DFT results

Compound	Symmetry	Case	Method	Remark	Result	measured
In2PAs	P-4m2	biaxially strained by -0.5% in the (001) plane	PBE+D3(BJ)	doubtful: the gap is so narrow that the bands may be crossed or inverted	theoretical smallest direct gap 0.102 eV	-
Mo3TaS6Se2	Imm2	-	PBE+D3(BJ)	-	formation energy -1.0 eV per atom	-
Y2Sc2InN5	R3m	-4.5% biaxial strain in the (11-20) plane	LAK	doubtful	mean electron effective mass 0.39 electron masses	-
Ge2SeS	Pmc21	-	GW (G0W0 from PBEsol)	-	theoretical smallest direct gap 1.413 eV	Ge2SeS (alloy, Pnma): smallest direct gap = 1.38 eV (polarised absorption and photoreflectance)